alpha-VTeO4: theory against experiment

### Volume
| source | value | notes |
|---|---|---|
| experiment | 13.41 Å³/atom | diffraction |
| experiment | 12.78 Å³/atom | diffraction |
| PET-OMat-S+D3(BJ) (machine-learned potential) | 12.72 Å³/atom | calculated |
| r²SCAN | 12.72 Å³/atom | calculated |
| PET-OMat-S (machine-learned potential) | 13.25 Å³/atom | calculated |
| r2SCAN+U+rVV10 | 12.93 Å³/atom | calculated |
| r2SCAN+U | 12.84 Å³/atom | calculated |
| MACE-MPA-0 (machine-learned potential) | 13.39 Å³/atom | calculated |
| GGA-PBEsol | 12.27 Å³/atom | calculated |
| r2SCAN+D4 | 13.11 Å³/atom | calculated |
| GGA-PBE | 13.06 Å³/atom | calculated |
| HSE | 12.84 Å³/atom | calculated |